At the PBEsol level, Cr<sub>3</sub>MnSi<sub>4</sub> (space group No. 146) (remark: doubtful) shows a net magnetic moment μ of 0.21 μB/atom.
At the PET-OMat-S (machine-learned potential) level, Na<sub>2</sub>Cu<sub>2</sub>SeTe (space group No. 99) (remark: without LO-TO splitting) shows a highest optical phonon frequency at Γ of 172 cm^-1.
According to LDA, W3MoSe8 (space group P-6m2) (+2% uniaxial strain along [11-20]) (remark: doubtful) has an effective mass of electrons of 0.57 m_0.
At the HSE06 level, LaNbO4 (space group I41/a) (+0.5% biaxial strain in the (001) plane) shows a calculated bandgap energy of 5.73 eV. Experiment gives unstrained LaNbO4 (monoclinic fergusonite, C2/c) a band gap of 4.35 eV (powder, UV-vis diffuse reflectance).
According to r²SCAN, Ba<sub>2</sub>HfZrO<sub>6</sub> (space group No. 123) (lattice fixed to that of Pb<sub>2</sub>HfZrO<sub>6</sub>) (remark: doubtful) has a directionally averaged hole effective mass (harmonic mean) of 1.269 m_0.
At the PBE level, Zr<sub>3</sub>Ge<sub>3</sub>N<sub>8</sub> (space group No. 146) shows a volume of 13.8 Å3/atom.
At the PET-MAD-S 1.6 (machine-learned potential) level, Si<sub>2</sub>GeSn (space group No. 187) ((0001)-plane biaxial strain: +1.2%) shows a volume of 24.7 Å3/atom.
According to PBE, Li2RhPtGa4 (space group R-3m) (-1% biaxial strain in the (0001) plane) has a unit-cell parameter a of 4.297 angstrom, a unit cell dimension c of 21.49 angstrom, a theoretical density of 8.563 g cm⁻³, an average nearest-neighbor distance of 2.624 angstrom, a minimum first-shell distance around Rh of 2.624 angstrom and a first-shell Rh bond distance (max.) of 2.634 angstrom.
At the GFN1-xTB (tight binding) level, wurtzite SiGe (space group No. 186) (under uniaxial strain of -2.4% in the [11-20] direction) shows a lowest zone-center optical phonon frequency (negative if imaginary) of 61.21 cm^-1.
According to LDA, titania-II (space group No. 60) (under uniaxial strain of -1% in the [001] direction) has a calculated bandgap energy of 2.67 eV. Experimentally, TiO2 (Pbcn) has a band gap of 3.18 eV (powder, nanostructure, valence-loss EELS and UV-VIS diffuse reflectance).
At the PBE+D3(BJ) level, Al<sub>2</sub>SeS (space group No. 187) ((0001)-plane biaxial strain: +0.8%) shows a lowest zone-center optical phonon frequency (negative if imaginary) of 26.45 cm^-1.
At the MACE-MPA-0 (machine-learned potential) level, Mn4Ni3Pd (space group Im-3m) shows an incompressibility of 163 GPa.